DFT results

r2SCAN meta-GGA gives ScMnNiSb2 (scandium manganese nickel antimonide) [I2_12_12_1, No. 24] a V/N of 20.9 Å³/atom.
DFT (PBE) predicts that Cr2WO6 [P-31c] has a V/N of 10.3 Å³/atom. Experiment gives Cr2WO6 (P42/mnm) a volume of 10.35 Å³/atom (diffraction).
r2SCAN+U predicts that LiFeSe4O10 [Pnc2, No. 30] has a V/N of 13.2 Å³/atom.
HSEsol gives ZnBe2Pt2S5 (zinc beryllium platinum sulfide) [Imm2, No. 44] a V/N of 16.7 Å³/atom.
DFT (PBE) gives KNaSiF6 [F-43m, No. 216] a V/N of 14.8 Å³/atom. As measured, KNaSiF6 (Pnma) has a volume of 13.94 Å³/atom (diffraction).
r2SCAN+rVV10 gives MoO3 (molybdenum oxide) [Pm, No. 6] a V/N of 13.1 Å³/atom. Measurements on MoO3 (Pnma) find a volume of 12.69 Å³/atom (diffraction).
r2SCAN meta-GGA gives TaB4 (tantalum boride) [C2/m, No. 12] (spin-unpolarized) a V/N of 8.2 Å³/atom.
r2SCAN+rVV10 predicts that InThSe3 (indium thorium selenide) [P-3m1, No. 164] has a V/N of 31.9 Å³/atom.
r2SCAN meta-GGA gives CaPbS2 (calcium lead sulfide) [P4/nmm, No. 129] a V/N of 25.1 Å³/atom.
r2SCAN meta-GGA predicts that the U-Ni-Be compound U2NiBe3 [P6_3/mmc, No. 194] has a V/N of 13.6 Å³/atom.
r2SCAN+rVV10 gives Rb2Pd3S4 (rubidium palladium sulfide) [Fddd, No. 70] a V/N of 24.0 Å³/atom.
r2SCAN meta-GGA gives NaLaFe2O6 [Fm-3m] a V/N of 10.8 Å³/atom.
r2SCAN meta-GGA predicts that LaRhTe (lanthanum rhodium telluride) [Pnma, No. 62] has a V/N of 24.8 Å³/atom.
r2SCAN meta-GGA gives Ca2Zr5O12 (calcium zirconium oxide) [P1, No. 1] a V/N of 12.6 Å³/atom.
r2SCAN meta-GGA gives MnF3 (manganese fluoride) [P6_322, No. 182] a V/N of 11.6 Å³/atom. In experiments on MnF3 (C2/c), the volume is 12.55 Å³/atom (diffraction).
DFT (PBE) predicts that DyOsB2 (dysprosium osmium boride) [Pnma, No. 62] has a V/N of 12.5 Å³/atom.
PBE0 gives Lu4B2O9 [Cm, No. 8] a V/N of 11.8 Å³/atom.
r2SCAN meta-GGA predicts that the Ta-Ni-Be compound Ta6Ni8Be15 [Fm-3m, No. 225] has a V/N of 10.3 Å³/atom.
DFT (PBE) predicts that AuUTe (gold uranium telluride) [P4/nmm, No. 129] has a V/N of 26.2 Å³/atom.
r2SCAN meta-GGA predicts that V3AsSe3 [P6_3/m, No. 176] has a V/N of 20.5 Å³/atom.
DFT (PBE) gives the Gd-Sc-Bi compound GdScBi [I4/mmm, No. 139] a V/N of 28.1 Å³/atom.
r2SCAN+rVV10 predicts that Na4AsI [P4/mmm, No. 123] has a V/N of 30.4 Å³/atom.
r2SCAN meta-GGA gives NaBaAlF6 (sodium barium aluminum fluoride) [P4_2/mmc, No. 131] a V/N of 14.8 Å³/atom. As measured, NaBaAlF6 (Pna21) has a volume of 13.93 Å³/atom (diffraction).
r2SCAN meta-GGA predicts that the Ca-Ni-Pb compound Ca5Ni2Pb [I4/mcm, No. 140] (spin-unpolarized) has a V/N of 27.4 Å³/atom.
r2SCAN+U predicts that Li5Ti3O8 (lithium titanium oxide) [F222, No. 22] has a V/N of 8.9 Å³/atom.
DFT (PBE) gives KAlSbCl7 [Cc, No. 9] a V/N of 37.0 Å³/atom.
DFT (PBE) gives Ta4VSi3 (tantalum vanadium silicide) [I4/mcm, No. 140] (spin-unpolarized) a V/N of 15.4 Å³/atom.
DFT (PBE) predicts that KMgAs (potassium magnesium arsenide) [P4/nmm, No. 129] has a V/N of 27.4 Å³/atom.
r2SCAN meta-GGA predicts that RbCuNi2S4 (rubidium copper nickel sulfide) [Cmmm, No. 65] has a V/N of 23.4 Å³/atom.
HSE06 hybrid DFT gives LiLuWO5 (lithium lutetium tungsten oxide) [P2_1/c, No. 14] a V/N of 12.3 Å³/atom.
r2SCAN+rVV10 gives SmAsS [Pnma, No. 62] a V/N of 21.6 Å³/atom. In experiments on it, the volume is 21.47 Å³/atom (diffraction).
HSEsol gives Cs2AgBiBr6 (cesium silver bismuth bromide) [P4/mmm, No. 123] a V/N of 35.5 Å³/atom.